DFT results

| crystal | symmetry | case | lab value | functional | result |
|---|---|---|---|---|---|
| Nb2S9 | C2/c, no. 15 | - | - | HSE06+D3 | theoretical band gap 2.16 eV |
| niobium monoboride | I41/amd, no. 141 | pressure: 10 GPa | NbB (Cmcm) at ambient pressure: volume 11.39 Å³/atom (diffraction) | DFT-PBEsol | volume 10.8 Å³/atom |